| compound | space group | case | experiment | theory | remark | result |
|---|---|---|---|---|---|---|
| Cd3SSe2 | Imm2 | - | - | PBE | doubtful | average high-frequency dielectric constant 7.670; long-wavelength index of refraction (isotropic average) 2.769 |
| Cd4S3Se | P3m1 | -1.5% (0001) biaxial strain | CdSe0.25S0.75 (alloy, P63mc): refractive index 2.32 (film, transmission) | PBE | doubtful | average high-frequency dielectric constant 6.624; long-wavelength index of refraction (isotropic average) 2.574 |
| GaVO4 | P-421m | - | - | PBEsol | doubtful | average high-frequency dielectric constant 9.732; long-wavelength index of refraction (isotropic average) 3.120 |
| rock-salt GaN | Fm-3m | - | GaN (P63mc): refractive index 2.6 (near the band-gap wavelength); GaN (hexagonal, P63mc): electronic permittivity 5.35 (298 K) | PBEsol | - | average high-frequency dielectric constant 8.549; long-wavelength index of refraction (isotropic average) 2.924; double refraction (ne − no) 0.000 |
| 4H-SiC | P63mc | ε_[1-100] = +2.4%, uniaxial | unstrained SiC (4-layer polytype, P63mc): electronic permittivity 6.56 (in the basal plane, long-wavelength limit of Cauchy fit to measured indices) | r2SCAN | - | average high-frequency dielectric constant 6.672 |
| w-BN | P63mc | +1.6% biaxial strain in the (10-10) plane | unstrained BN (phase not stated): electronic permittivity 4.5 (optical dielectric constant) | PBE+D3(BJ) | - | average high-frequency dielectric constant 4.583 |
| Zr3Sn3N8 | Imm2 | - | - | PBE | doubtful | average high-frequency dielectric constant 9.074 |
| Ga2O3 | R-3c | keeping the Sc2O3 lattice | unstrained Ga2O3 (C2/m): refractive index 1.93; unstrained Ga2O3 (β, C2/m): electronic permittivity 3.53 | PBE | doubtful | average high-frequency dielectric constant 6.276; long-wavelength index of refraction (isotropic average) 2.505 |
| MgCdZn2Se4 | Pm | - | - | PBEsol | doubtful | average high-frequency dielectric constant 6.879; long-wavelength index of refraction (isotropic average) 2.623 |
| MgCdSe2 | P3m1 | - | - | PBE | doubtful | average high-frequency dielectric constant 5.834; long-wavelength index of refraction (isotropic average) 2.415 |
| ZnTe | F-43m | (001) plane strained biaxially by +1.5%, remaining dimensions unchanged | unstrained ZnTe (sphalerite, F-43m): electronic permittivity 7.28 | PBE | doubtful | average high-frequency dielectric constant 9.471 |
| CuAu-ordered Ga2AsP | P-4m2 | - | - | PBE | doubtful | average high-frequency dielectric constant 13.06; long-wavelength index of refraction (isotropic average) 3.614 |
| PbF2 | P42/mnm | - | PbF2 (cubic, Fm-3m): refractive index 1.7415 (single crystal, at 1000 nm); PbF2 (phase not stated): electronic permittivity 3.08 | PBEsol | - | average high-frequency dielectric constant 3.121; long-wavelength index of refraction (isotropic average) 1.767; double refraction (ne − no) 0.059 |
| ScAlN2 | R3m | +1.5% (10-10) biaxial strain | - | PW91 | - | average high-frequency dielectric constant 5.943; long-wavelength index of refraction (isotropic average) 2.438 |
| tausonite (SrTiO3) | - | at p = 2 GPa | SrTiO3 (Pm-3m) at ambient pressure: electronic permittivity 6.1 (from refractive index squared) | PBE | - | average high-frequency dielectric constant 6.215 |
| Ca2ZnN2 | I4/mmm | +2.4% biaxial strain in the (001) plane, other dimensions held | - | PBEsol | doubtful | average high-frequency dielectric constant 6.355; long-wavelength index of refraction (isotropic average) 2.521 |
| elpasolite K2NaAlF6 | - | - | refractive index 1.376 (elpasolite, at 589 nm) | PBE | - | average high-frequency dielectric constant 1.997; long-wavelength index of refraction (isotropic average) 1.413; double refraction (ne − no) 0.000 |
| rutile GeO2 | - | +6.75% [100]/[001] shear strain | unstrained GeO2 (P42/mnm): electronic permittivity 4.4 (along c); unstrained GeO2 (tetragonal, rutile, P42/mnm): refractive index 2.05 | PBE | - | average high-frequency dielectric constant 4.375; long-wavelength index of refraction (isotropic average) 2.092 |
| Cd3F2Br4 | I4/mmm | +1.6% (001) biaxial strain | - | PBEsol | - | average high-frequency dielectric constant 3.350 |
| InAlN2 | P3m1 | ε_[0001] = +1%, uniaxial | - | PBE | doubtful | average high-frequency dielectric constant 6.715 |
| CuSbCl4 | P2/m | - | - | LDA | doubtful | average high-frequency dielectric constant 8.778; long-wavelength index of refraction (isotropic average) 2.963 |
| AlBN2 | P-6m2 | at p = 1 GPa | - | PBE+D3(BJ) | - | average high-frequency dielectric constant 4.675 |
| PbZnSe2 | P63mc | - | - | PBEsol | - | average high-frequency dielectric constant 8.775; long-wavelength index of refraction (isotropic average) 2.962; lowest zone-centre optic mode frequency (negative when imaginary) -25.53 cm^-1 |
| O3-LiCoO2 | - | - | - | PBE | doubtful | average high-frequency dielectric constant 8.434; long-wavelength index of refraction (isotropic average) 2.904 |
| LiGaS2 | P3m1 | - | - | PBEsol | doubtful | average high-frequency dielectric constant 5.320 |
| Sn3PtS7Se | R3m | - | - | r2SCAN | doubtful | average high-frequency dielectric constant 7.321; long-wavelength index of refraction (isotropic average) 2.706 |
| Cs2FBr | Fm-3m | - | - | PBE | - | average high-frequency dielectric constant 2.829; long-wavelength index of refraction (isotropic average) 1.682; double refraction (ne − no) 0.000 |
| In2SeS | P-6m2 | - | - | r²SCAN+D4 | doubtful | average high-frequency dielectric constant 6.535; long-wavelength index of refraction (isotropic average) 2.556 |
| GaAlAs2 | P3m1 | +1.2% (0001) biaxial strain | - | PBE | doubtful | average high-frequency dielectric constant 12.62; long-wavelength index of refraction (isotropic average) 3.552 |
| Hg2ZnTe3 | C2 | - | - | PBE | doubtful | average high-frequency dielectric constant 13.17; long-wavelength index of refraction (isotropic average) 3.629 |
| AgAlO2 | Pna21 | +1.2% biaxial strain in the (010) plane | - | PBEsol | doubtful | average high-frequency dielectric constant 4.473; long-wavelength index of refraction (isotropic average) 2.115 |
| HfZrS4 | P-4m2 | - | - | PBEsol | doubtful | average high-frequency dielectric constant 14.21; long-wavelength index of refraction (isotropic average) 3.769 |